InAs (indium monoarsenide), pressurized to 3 GPa by PBEsol -> arithmetic mean of the Voigt and Reuss shear moduli 26.29 GPa, E_Hill 70.08 GPa, elastic stiffness constant C11 91.83 GPa, elastic stiffness constant C12 59.01 GPa, elastic stiffness constant C44 36.05 GPa, Hill-averaged Poisson ratio 0.333 [observed: InAs (F-43m) at ambient pressure: shear modulus 28 GPa, Young's modulus 76 GPa (polycrystal), Poisson's ratio 0.3; InAs (zincblende, F-43m): C11 83.29 GPa (298 K, n-type, ultrasound), C44 39.59 GPa (298 K, n-type, ultrasound); InAs (zincblende, F-43m) at ambient pressure: C12 45.4 GPa]
Zr2RuN (P6_3/mmc, #194) by r2SCAN -> heat of formation -1.06 eV atom⁻¹
B2 MgAg (Pm-3m, #221), +1.5% (001) biaxial strain by PET-MAD-S 1.6 (machine-learned potential) (remark: without LO-TO splitting) -> top zone-centre optical mode 203 cm-1
Ga2SbP3 (I-4m2, #119) by RPBE -> calculated bandgap energy 0.00 eV
hcp Ag (P63/mmc) by PBE+rVV10L -> lowest q = 0 optical phonon frequency ν_opt (minus sign if imaginary) 65.23 cm-1
NaInO2 (sodium indate) (R-3m, #166) by r2SCAN -> calculated Eg^dir 2.752 eV [observed: band gap 3.9 eV (rhombohedral delafossite, powder, diffuse reflectance spectroscopy)]
NaCl-type magnesium selenide, +1.5% [110] uniaxial strain by HSE06@PBE -> calculated bandgap energy 2.57 eV [observed: unstrained MgSe (zincblende, F-43m): band gap 4.0 eV]
TiNbMoRh (F-43m, #216) by PBEsol -> intrinsic resistivity at 300 K 17.4 μΩ-cm